DFT results

## Cs10Cd2O7 (space group P-1)
DFT-r2SCAN results
magnetic moment per atom: 0.0 μB per atom

## Si: the Si(001) surface with 1 C, 1 Ge and 1 H added, structure ea991a
Our DFT code (PBEsol) results
ΔE vs. initial structure: -0.19 eV

## 1:1:1 Br/H/OH-terminated Si(111) surface (ε = −2%)
VASP (PBE) results
remark: counted from the hydrogen-terminated face
surface stress change Δτ: 0.0237 N/m

## LaBN2 (space group R-3m)
r2SCAN+rVV10 results
magnetic moment per atom: 0.0 μB per atom

## LuAuPb (1 0 0) (space group F-43m)
r2SCAN+rVV10 results
WF: 3.8 eV

## Ti5N4 (space group I4/mmm)
DFT-r2SCAN results
E_f: -1.8 eV per atom

## ordered Sr0.75Ca1.25HfO4 (space group C2)
DFT-r2SCAN results
magnetic moment per atom: 0.0 μB per atom

## K2Au2ZrTe4 (space group C2)
r2SCAN+rVV10 results
theoretical density: 5.86 g/cm^3
decomposition energy (negative if stable): 173 meV atom⁻¹
E_coh per atom: 3.51 eV per atom

## Sr3ScRhO6 (space group R-3c)
DFT-r2SCAN results
mean atomic volume: 14 Å³ per atom

## ordered Ni3SnGe0.5Si0.5 (space group P-6m2)
DFT-PBEsol results
magnetic moment per atom: 0.0 μB per atom

## 10^18.8 cm⁻³ Be-doped GaP from growth at 1000 °C and anion share 0.5
Our DFT code (r2SCAN) results
log₁₀ of the valence-band hole concentration in cm⁻³: 18.80
acceptor binding energy: 0.0392 eV
supersaturation Δμ: -0.773 eV

## Mg2Au (0 0 1) (space group Pnma)
DFT-r2SCAN results
WF: 3.7 eV

## phosphorus-doped MoS2 with a dopant concentration of 10^17.85 cm⁻³, grown at 680 °C with anion share 0.75 and a hydrogen partial pressure of 10^0 bar
VASP (PBEsol with hybrid band edges) results
remark: hydrogen from H2 or its compound with the anion, whichever gives it the lower chemical potential
log₁₀ of the valence-band hole concentration in cm⁻³: 16.31
log10 of the compensating charge concentration in cm⁻³: 12.76
log₁₀(solubility/cm⁻³): 16.78
supersaturation Δμ: 0.311 eV

## ThTeF2 (space group Pmmn)
an optimally tuned hybrid (PBE-based) results
SR exact-exchange weight from optimal tuning: 29.3 %
spread of the Wannier function used for tuning: 4.06 Å²

## CdI2-type Zn(OH)2
DFT-HSE06 results
theoretical lowest direct bandgap: 4.90 eV

## Rb2Li4O3 (space group I4/mmm)
DFT-HSE06 results
theoretical bandgap: 3.1 eV

## La3Rh3Ge2Si (space group Pmmn), ISPIN = 1
r2SCAN+rVV10 results
mean atomic volume: 21 Å³ per atom

## 3 × 10¹⁶ cm⁻³ doped, 1.06 µm thick GaInP2 layer
VASP (mBJ) results
remark: an upper limit
log10 of the tunneling current density at breakdown: -20 A/cm²

## NaPF6 (space group Fm-3m)
G0W0 from r2SCAN results
lowest direct r2SCAN+G0W0 bandgap: 13.48 eV
difference between the direct and fundamental band gaps (G0W0 from r2SCAN): 0.00 eV

## KN3 (space group Pa-3)
r2SCAN+rVV10 results
mean atomic volume: 19 Å³ per atom
measured: KN3 (I4/mcm): volume = 16.62 Å³/atom (diffraction)

## AgMg2InTe4 (space group Pc)
DFT-HSE06 results
theoretical bandgap: 1.9 eV

## ζ′-Au5Sn
DFT-PBE results
theoretical bandgap: 0.0 eV
measured: band gap = 0 eV (a metal, no gap)

## La3Ru (space group Pnma)
a learned potential, on slabs that it relaxed and DFT didn't results
average surface energy of the equilibrium crystal shape from slabs relaxed with a machine-learned potential rather than DFT: 1.00 J m⁻²
percentage area of the dominant form in the equilibrium habit, from slabs optimised with a machine-learned interatomic potential and not DFT: 20 %
Wulff shape flatness (MLIP-relaxed slabs, no DFT relaxation): 1.05
elongation of the Wulff polyhedron based on surface slabs relaxed by a machine-learned force field instead of DFT: 1.07
equilibrium morphology sphericity (slabs optimised by ML potential, not by DFT): 0.97

## 10^20.3 cm⁻³ Nb-doped WS2 from growth at 1100 °C and anion share 0.76
Our DFT code (r2SCAN) results
log₁₀ of the valence-band hole concentration in cm⁻³: 20.30
supersaturation Δμ: -0.390 eV

## ZrN gate on 1.9 nm HfO2 with a 0.7 nm SiO2 interfacial layer, 3 N in the oxygen plane and 4 Ga in the plane of contact
PBEsol rigid separation results
work of separation: 5.22 J m⁻²

## HfO2: monoclinic HfO2 with 1 Ag, 1 C, 1 O and 1 H added, in charge state +2, structure 027841
Our DFT code (PBEsol) results
ΔE vs. initial structure: -4.69 eV

## Ba6Sb4O9 (space group P3m1)
DFT-r2SCAN results
mean atomic volume: 23 Å³ per atom

## HfSnO4 (space group Pmn21)
r2SCAN+rVV10 results
magnetic moment per atom: 0.0 μB per atom

## ScHf10N12 (space group R3m)
DFT-r2SCAN results
E_f: -1.9 eV per atom

## 0.8 µm layer of doped (1 × 10¹⁵/cm³) Ga4P3Sb
VASP (PBE) results
voltage at breakdown: 20.1 V
log10 of the tunneling current density at breakdown: 1.41 A/cm²
impact ionisation threshold for electrons: 2.01 eV

## InVO4 (0 1 1) (space group Cmcm)
band alignment in G0W0 (on r2SCAN's bands) results
ionization energy (G0W0): 9.30 eV
G0W0 electron affinity of the most stable surface: 3.96 eV

## half-Heusler YPdBi
DFT-r2SCAN results
theoretical density: 8.98 g/cm^3
decomposition energy (negative if stable): -144 meV atom⁻¹
E_coh per atom: 4.55 eV per atom